C40H24S2 in P-1 was studied in SCC-DFTB+LJ (tight binding) (remark: doubtful), where its effective mass of electrons equals 5.15 mₑ.
Within PET-MAD-S 1.6 (machine-learned potential), Pb3SSe2 in P-3m1 (+1.5% biaxial strain in the (0001) plane) is found to have a mean atomic volume of 29 Å3/atom.
Within SevenNet-0 (machine-learned potential), tetragonal Sr$_{2}$RhFeGe$_{2}$ in P$\bar{4}$m2 is found to have an isotropic shear modulus μ (Hill approximation) of 19.43 GPa, a polycrystalline Young's modulus (Hill) of 50.07 GPa, an elastic modulus C$_{11}$ of 87.65 GPa, an elastic modulus C$_{12}$ of 37.59 GPa, an elastic modulus C$_{13}$ of 26.92 GPa and an elastic modulus C$_{33}$ of 37.39 GPa.
Within LDA, cubic ZrCo$_{5}$ in F$\bar{4}$3m (-3.6% [111] uniaxial strain) is found to have a net spin moment of 1.0 μB/atom.
hexagonal Sn$_{4}$C$_{2}$TeSe in P$\bar{6}$m2 (P = 3 GPa) was studied in LDA, where its N(E) within ~0.2 eV of E$_{F}$ equals 0.389 states/eV per atom.
rhombohedral CrVF$_{6}$ in R$\bar{3}$ was studied in LDA, where its max. atomic spin moment m$_{s}$ equals 2.765 μ_B.
Within HSE06, trigonal In$_{3}$NAs$_{2}$ in P3m1 (remark: doubtful: it includes the strain energy of another functional's geometry) is found to have a ΔE$_{f}$ of 0.0 eV per atom.
hexagonal Ta$_{2}$IrAl$_{3}$ in P6$_{3}$/mmc (P = 8 GPa) was studied in TPSS, where its N(E) within ~0.4 eV of E$_{F}$ equals 0.502 states/eV per atom.
Within optB88-vdW, trigonal Au$_{3}$NiIn$_{2}$ in P3m1 (remark: doubtful: it includes the strain energy of another functional's geometry) is found to have a ΔE$_{f}$ of 0.1 eV per atom.
monoclinic ZrTiTe$_{4}$ in P2/m ((100) biaxial strain, ε = -1.2%) was studied in r²SCAN+D3(BJ), where its longest Zr–neighbour distance in the first coordination sphere equals 2.872 angstrom and its lattice strain Δd/d$_{0}$ of the (100) planes equals 0.735 %.
cubic YN$_{2}$ in Fm$\bar{3}$m was studied in PBEsol (remark: doubtful: the cell is unstable against strain in DFT), where its elastic modulus C$_{11}$ equals -5.82 GPa, its elastic modulus C$_{12}$ equals 208.1 GPa and its elastic modulus C$_{44}$ equals 56.36 GPa.
Within r2SCAN, trigonal Hg$_{2}$ZnTe$_{3}$ in P$\bar{3}$m1 is found to have a length of lattice vector a of 4.212 angstrom, a cell length c of 10.41 angstrom, a mass per unit volume of 8.814 g/cm^3 and a mean nearest-neighbour distance of 2.951 angstrom.
orthorhombic Zr$_{2}$Nb$_{4}$FeAs$_{2}$ in Amm2 was studied in r2SCAN, where its ΔE$_{f}$ equals -0.4 eV per atom.
Within r2SCAN, orthorhombic LaY$_{2}$O$_{4}$ in Cmcm is found to have a length of lattice vector a of 3.357 angstrom, a lattice constant b of 11.21 angstrom, a cell length c of 11.02 angstrom, a mass per unit volume of 6.097 g/cm^3, a mean nearest-neighbour distance of 2.298 angstrom and a shortest bond length from O to its first coordination sphere of 2.231 angstrom.
Within HSE06, monoclinic Rh$_{2}$Co$_{8}$Ni in C2/m is found to have a N(E) within ~0.4 eV of E$_{F}$ of 0.384 states/eV per atom, a spin polarization around the Fermi energy of -44.25 % and a max. atomic spin moment m$_{s}$ of 2.174 μ_B.
Within TASK, tetragonal MgScAlTe$_{4}$ in I$\bar{4}$ is found to have a theoretical direct gap E$_{g}$,dir of 2.669 eV.
CuGaSTe in Cc was studied in r2SCAN, where its ΔE$_{f}$ equals -0.5 eV per atom.
Within HSE06, tetragonal calcium titanium oxide in I4/mcm (+0.75% shear, axes [100] and [001]) is found to have a theoretical E$_{g}$ of 3.8 eV. As measured, unstrained CaTiO3 (perovskite, Pnma) has a band gap of 3.49 eV (commercial sample).
hexagonal tungsten mononitride in P6$_{3}$mc was studied in r2SCAN, where its mean atomic volume equals 10 Å3/atom. In experiments on WN (P-6m2), the volume is 10.23 Å³/atom (diffraction).
trigonal HfTi$_{3}$Si$_{2}$C$_{6}$ in P3m1 (+2.4% [11$\bar{2}$0] uniaxial strain) was studied in PBEsol (remark: doubtful), where its hole effective mass (harmonic mean over directions) equals 3.102 mₑ.
tetragonal magnesium hafnate in P4mm was studied in PBEsol (remark: doubtful: the cell is unstable against strain in DFT), where its elastic modulus C$_{11}$ equals 238.7 GPa, its elastic modulus C$_{12}$ equals 28.50 GPa, its elastic modulus C$_{13}$ equals 103.3 GPa, its elastic modulus C$_{33}$ equals 146.8 GPa and its elastic modulus C$_{44}$ equals -71.35 GPa.
Within PET-OMAD-S+D3(BJ) (machine-learned potential), orthorhombic C$_{4}$H$_{11}$NO$_{2}$Te in Pmn2$_{1}$ (P = 3 GPa) is found to have a lowest optical phonon frequency at Γ (imaginary shown as negative) of 37.15 cm-1.
Within PET-MAD-S 1.6 (machine-learned potential), tetragonal MgB$_{2}$GeN$_{4}$ in I$\bar{4}$2m is found to have an isotropic shear modulus μ (Hill approximation) of 146.8 GPa, a polycrystalline Young's modulus (Hill) of 368.8 GPa, an elastic modulus C$_{11}$ of 364.6 GPa, an elastic modulus C$_{12}$ of 183.2 GPa, an elastic modulus C$_{13}$ of 178.9 GPa and an elastic modulus C$_{33}$ of 471.8 GPa.
chalcopyrite zinc germanium arsenide in I$\bar{4}$2d was studied in MACE-MPA-0+D3(BJ) (machine-learned potential), where its mean atomic volume equals 23 Å3/atom. Measurements on it find a volume of 22.40 Å³/atom (diffraction).